Calculated properties

Q: What does MACE-MPA-0 (machine-learned potential) give for PdCoRuSi$_{6}$ (I4mm)?
A: The shear modulus (Hill average) is 31.54 GPa, the Young's modulus (Hill average) is 88.76 GPa, the elastic constant C11 is 186.9 GPa, the elastic constant C12 is 128.3 GPa, the elastic constant C13 is 154.6 GPa and the elastic constant C33 is 205.2 GPa.

Task: estimate the HSE03 result for CdZnO2 (P3m1).
Answer: calculated band gap 1.02 eV

Q: What does PET-OMAD-S (machine-learned potential) give for PbGe2SiO8 (Cmm2)?
A: The bulk modulus is 210 GPa.

Q: What does LDA give for ZnMg$_{3}$O$_{4}$ (Pm$\bar{3}$m) (under biaxial strain of -1% in the (001) plane)?
A: The energy relative to the unstrained cell is 1.858 meV/atom and the mean in-plane stress, positive in tension is -3.506 GPa.

Task: estimate the PBE+D3(BJ) result for Mo$_{2}$W$_{2}$Se$_{3}$Te$_{5}$ (Pm) (under biaxial strain of -1.5% in the (001) plane).
Answer: volume 22.6 Å³/atom

Q: What does rev-vdW-DF2 give for ScGe$_{2}$SbTe$_{5}$ (P3m1) ((0001) biaxial strain, ε$_{∥}$ = +2%, ε$_{⊥}$ = 0)?
A: The calculated smallest direct gap is 0.450 eV.

Task: estimate the PET-OMAD-S (machine-learned potential) result for Ca5CdO6 (Cm) (+1.5% uniaxial strain along [100]).
Answer: volume 16.0 Å³/atom

Q: What does PBE give for Ti$_{2}$HfSi$_{2}$ (I4/mmm) ((110) biaxial strain, ε$_{∥}$ = +2.4%, ε$_{⊥}$ = 0)?
A: The density of states within about 0.2 eV of the Fermi level is 0.717 states/eV per atom and the mean in-plane stress, positive in tension is 7.313 GPa.

Q: What does PET-OMat-S (machine-learned potential) give for CdNi$_{4}$Ge (P$\bar{6}$m2)?
A: The shear modulus (Hill average) is 25.72 GPa, the Young's modulus (Hill average) is 73.07 GPa, the elastic constant C11 is 217.9 GPa, the elastic constant C12 is 181.3 GPa, the elastic constant C13 is 73.42 GPa and the elastic constant C33 is 288.1 GPa.

Q: What does HSE06@PBE give for corundum-type Ga$_{2}$O$_{3}$ (under uniaxial strain of +2.4% in the [11$\bar{2}$0] direction, other dimensions fixed)?
A: The calculated smallest direct gap is 4.246 eV.
As measured, unstrained Ga2O3 (α (corundum), R-3c) has a smallest direct gap of 5.3 eV.

Q: What does r²SCAN give for SnHf$_{2}$GeO$_{8}$ (P2)?
A: The formation energy is -2.80 eV/atom.

Task: estimate the SevenNet-l3i5 (machine-learned potential) result for HfSi$_{2}$ (Immm) (remark: doubtful: it relaxed to a cell whose proportions differ from the given one's by over 8%; without LO-TO splitting).
Answer: highest zone-center phonon frequency 391 cm-1

Task: estimate the PBEsol result for B4 MgSe.
Answer: lowest optical phonon at the zone centre (negative if imaginary) 53.83 cm⁻¹

Q: What does PBE give for Y3Mn6NiC2 (P63/mmc)?
A: The calculated gap between filled and empty bands at the mesh's k-points, which can be wider than the band gap (0 if under 0.1 eV) is 0.00 eV.

Task: estimate the PBE result for B2 AgMg (Pm$\bar{3}$m).
Answer: density of states within about 0.2 eV of the Fermi level 0.277 states/eV per atom and mean Fermi velocity 13.20 10⁵ m/s

Task: estimate the LDA result for dhcp Al (initial symmetry P63/mmc).
Answer: lattice constant a 2.816 Å, lattice constant c 9.259 Å, density 2.818 g/cm³, mean distance to the nearest neighbour 2.816 Å and shortest distance from Al to another atom 2.816 Å
Experimentally, Al (fcc, Fm-3m) has a density of 2.7 g/cm³.

Task: estimate the vdW-DF-C09 result for TiWSi4 (Amm2) (-1% uniaxial strain along [100]).
Answer: calculated band gap 0.00 eV

Q: What does PET-MAD-S 1.6 (machine-learned potential) give for beta-GaN?
A: The shear modulus (Hill average) is 110.2 GPa, the Young's modulus (Hill average) is 276.9 GPa, the elastic constant C11 is 273.6 GPa, the elastic constant C12 is 147.1 GPa, the elastic constant C44 is 159.9 GPa and the Poisson's ratio (Hill average) is 0.256.
As measured, it has a C11 of 285 GPa (4.7 K, picosecond acoustics). As measured, GaN (F-43m) has a Young's modulus of 293 GPa (film, Berkovich nanoindentation), a C12 of 149 GPa (film, 515 nm, 295 K, surface Brillouin scattering) and a C44 of 157.7 GPa (film, 515 nm, 295 K, surface Brillouin scattering). As measured, GaN (P63mc) has a shear modulus of 123 GPa (isotropic average of measured elastic constants) and a Poisson's ratio of 0.18 (single crystal, 298 K).

Task: estimate the RPBE result for Ta2O5 (I4/mmm).
Answer: volume 19.4 Å³/atom
Measurements on Ta2O5 (Pmmm) find a volume of 12.73 Å³/atom (diffraction).

Task: estimate the PBEsol result for PVO$_{4}$ (Cmmm) (remark: not the ground state).
Answer: lowest optical phonon at the zone centre (negative if imaginary) 149.4 cm⁻¹

Q: What does PBE give for MoWO$_{6}$ (P4mm) (remark: doubtful: the gap is so narrow that the bands may be inverted)?
A: The hole mass (harmonic mean over directions) is 1.687 m_e.

Q: What does PBEsol give for GaIn$_{6}$P$_{7}$ (R3m)?
A: The density is 4.697 g/cm³, the mean distance to the nearest neighbour is 2.502 Å, the lattice constant a is 4.113 Å, the lattice constant c is 70.61 Å and the mean distance from the P site to its 4 nearest neighbours is 2.520 Å.

Q: What does MACE-MPA-0 (machine-learned potential) give for RbMg4LaAs4 (P2/m)?
A: The bulk modulus is 48 GPa.

Q: What does r²SCAN give for CrTiP (P$\bar{6}$2m) (under 15 GPa)?
A: The change in volume is -5.890 %.

Task: estimate the r²SCAN result for AlSc$_{2}$N$_{3}$ (Immm) (under biaxial strain of +0.5% in the (001) plane).
Answer: longest distance from Sc to its first shell of neighbours 2.249 Å and strain normal to the (001) plane -0.206 %

Q: What does rVV10 give for MgGeSe2 (P-6m2)?
A: The volume is 30.0 Å³/atom.

Q: What does r2SCAN+D3(BJ) give for BPO4 (P3121) (at 15 GPa)?
A: The calculated band gap is 8.57 eV.

Q: What does PBE give for BiBeLi (P6$_{3}$/mmc)?
A: The hole mass (harmonic mean over directions) is 0.196 m_e, the shear modulus (Hill average) is 20.73 GPa, the Young's modulus (Hill average) is 51.58 GPa, the elastic constant C11 is 121.8 GPa and the elastic constant C12 is 37.34 GPa.

Task: estimate the PW91 result for alpha-CTa2 (P-3m1).
Answer: density of states within about 0.2 eV of the Fermi level 0.232 states/eV per atom and mean Fermi velocity 4.508 10⁵ m/s

Q: What does PBEsol give for NiIr$_{2}$Si$_{6}$ (I4/mmm)?
A: The bulk modulus is 185 GPa.

Q: What does rev-vdW-DF2 give for Zn$_{3}$SeTe$_{2}$ (I$\bar{4}$m2) (under uniaxial strain of +2.4% in the [001] direction, other dimensions fixed)?
A: The calculated band gap is 0.86 eV.

Task: estimate the PBE result for NaSb (P4/mmm).
Answer: volume 26.4 Å³/atom
In experiments on NaSb (P21/c), the volume is 29.80 Å³/atom (diffraction).